First-principles data

Within r2SCAN+rVV10, KF [P6₃/mmc] is found to have a compression modulus of 38 GPa. As measured, KF (rocksalt, Fm-3m) has a bulk modulus of 30.5 GPa (293 K).
Ba₂O [P3̄m1] was studied in r2SCAN meta-GGA, where its ΔE_f equals -1.69 eV atom⁻¹.
CuZn2ScO4 [P-3m1] was studied in HSE06 hybrid DFT, where its computed direct band gap equals 3.50 eV.
Within r2SCAN meta-GGA, NH₄Cu₂Mg₂Cl₇ [Pc] is found to have a net spin moment of 0.00 Bohr magnetons per atom.
Within r2SCAN+rVV10, Zr₂N₂Po [P2₁/m] is found to have a ΔE_f of -1.58 eV atom⁻¹.
ordered InAs₀.₈P₀.₂ [I4̄] was studied in r2SCAN meta-GGA, where its ΔE_f equals -0.39 eV atom⁻¹.
Be₄ThN₄ [Cmmm] was studied in r2SCAN meta-GGA, where its volume equals 9.6 Å³ per atom.
Within r2SCAN meta-GGA, the TiAuGa₂(111) surface [P4/mmm] is found to have a work function Φ of 4.43 eV.
CdBe₂S₃ [Cmc2₁] was studied in r2SCAN meta-GGA, where its ΔE_f equals -1.06 eV atom⁻¹.
Within r2SCAN+rVV10, In₂Te₅ [C2/m] is found to have a volume of 34.7 Å³ per atom. Experiment gives In2Te5 (C2/c) a volume of 35.19 Å³/atom (diffraction).
CdGa₂Al₂SiSb₆ [I4̄2d] was studied in G0W0 with spin-orbit coupling, where its computed band gap equals 1.04 eV.
Na₂CoSiO₄ [Pc] was studied in r2SCAN+U, where its OER overpotential equals 0.90 V, its ΔG(OH* → O*) equals 2.13 eV, its Gibbs free energy of OH adsorption equals 0.42 eV and its absolute deviation of ΔG_O − ΔG_OH from 1.6 eV equals 0.53 eV.
AgBi2O6 [C2/m] was studied in r2SCAN meta-GGA, where its D_calc equals 8.21 g/cm^3, its energy relative to competing phases equals 163 meV per atom, its cohesion energy equals 3.33 eV atom⁻¹ and its N(E_F) equals 0.07 per eV per atom.
Cr8AlGe2C4 [P-6m2] was studied in r2SCAN meta-GGA, where its net spin moment equals 0.15 Bohr magnetons per atom.
Cd₉(OH)₂I₂Cl₄F₁₀ [P3̄m1] was studied in HSE06+D3, where its net spin moment equals 0.00 Bohr magnetons per atom.
Within r2SCAN meta-GGA, Ta₃₆InSi₁₇C₁₈ [P6̄m2] is found to have a lowest optical phonon frequency at Γ of 73 cm-1 and a highest Γ-point phonon frequency without LO–TO splitting of 672 cm-1.
Within r2SCAN meta-GGA, the (010) surface of Na11AgBiNb3O16 [Cm] is found to have an E_surf of 0.94 J/m².
CrVO4-type InPO4 [Cmcm] was studied in r2SCAN meta-GGA, where its net spin moment equals 0.00 Bohr magnetons per atom.
Within r2SCAN meta-GGA, Zn₇Al₂₂O₄₀ [C2] is found to have a volume of 9.4 Å³ per atom.
Within RPA, on RPBE's structures, the (011) surface of orthorhombic NiGe [Pnma] (sites: 2) is found to have a CO adsorption energy E_ads calculated within the random-phase approximation (RPA) of -0.62 eV.
Within r2SCAN meta-GGA, RbSc₄S₆ [C2/m] is found to have a surface energy γ of the lowest-energy face in its most stable termination of 0.32 J/m².
Within r2SCAN meta-GGA, LiZn₂AlSe₄ [I4̄2m] is found to have a volume of 22.8 Å³ per atom.
ordered ScHf₀.₅Ti₀.₅Ir₂ [Pmm2] was studied in r2SCAN meta-GGA, where its net spin moment equals 0.00 Bohr magnetons per atom.
Y₃Ni₂Sn₃ [Cmcm] was studied in r2SCAN meta-GGA, where its volume equals 22.1 Å³ per atom.